{"formula": "In3AlN4", "sg": "#8", "xc": "MS2", "calculated direct gap E_g,dir [eV]": 0.399}
{"formula": "strontium selenate", "sg": "#216", "case": "on the lattice of BaSeO4", "xc": "HSE06@PBE", "calculated direct gap E_g,dir [eV]": 4.729}
{"formula": "BiSbSeTe2", "sg": "#8", "xc": "HSE06@PBE", "calculated direct gap E_g,dir [eV]": 0.536}
{"formula": "LuAl3O6", "sg": "R3", "xc": "HSEsol", "calculated direct gap E_g,dir [eV]": 6.638}
{"formula": "TiSnS4", "sg": "#156", "case": "at 2 GPa", "xc": "GW (G0W0 from PBE)", "calculated direct gap E_g,dir [eV]": 1.479}
{"formula": "MgCdHF3", "sg": "Cmcm", "case": "+1.5% biaxial strain in the (001) plane, other dimensions held", "xc": "AM05", "calculated direct gap E_g,dir [eV]": 4.362}
{"formula": "tetragonal SiS2", "sg": "I-42d", "case": "+0.8% biaxial strain in the (001) plane", "xc": "HSE06@PBE", "calculated direct gap E_g,dir [eV]": 4.459}
{"formula": "strontium lanthanum gallate", "sg": "#107", "xc": "PBE0@PBE", "calculated direct gap E_g,dir [eV]": 6.200}
{"formula": "HgZnS2", "sg": "R3m", "xc": "PBE", "calculated direct gap E_g,dir [eV]": 0.523}
{"formula": "CdZn4Se5", "sg": "R3m", "observed": "Cd0.2Zn0.8Se (alloy, zincblende, F-43m): band gap = 2.37 eV (film, 300 K, spectroscopic ellipsometry)", "xc": "PBE", "calculated direct gap E_g,dir [eV]": 0.898}
{"formula": "aluminium arsenide", "sg": "#216", "case": "on the lattice of AlP", "observed": "unstrained AlAs (zincblende, F-43m): smallest direct gap = 2.95 eV (300 K)", "xc": "HSE06@PBE", "calculated direct gap E_g,dir [eV]": 3.934}
{"formula": "BaSrO2", "sg": "#123", "xc": "PBEsol", "calculated direct gap E_g,dir [eV]": 2.050}
{"formula": "NaLiClBr", "sg": "R3m", "case": "-0.75% uniaxial strain along [0001]", "xc": "PBE", "calculated direct gap E_g,dir [eV]": 4.531}
{"formula": "Li2GeWO6", "sg": "#148", "case": "+3.6% biaxial strain in the (10-10) plane", "xc": "HSE06@PBE", "calculated direct gap E_g,dir [eV]": 4.297}
{"formula": "HfSi4C5", "sg": "#156", "xc": "HSE06@PBE", "calculated direct gap E_g,dir [eV]": 2.195}
{"formula": "CaPbF4", "sg": "R-3m", "case": "+2% biaxial strain in the (0001) plane, other dimensions held", "xc": "HSE06@PBE", "calculated direct gap E_g,dir [eV]": 6.271}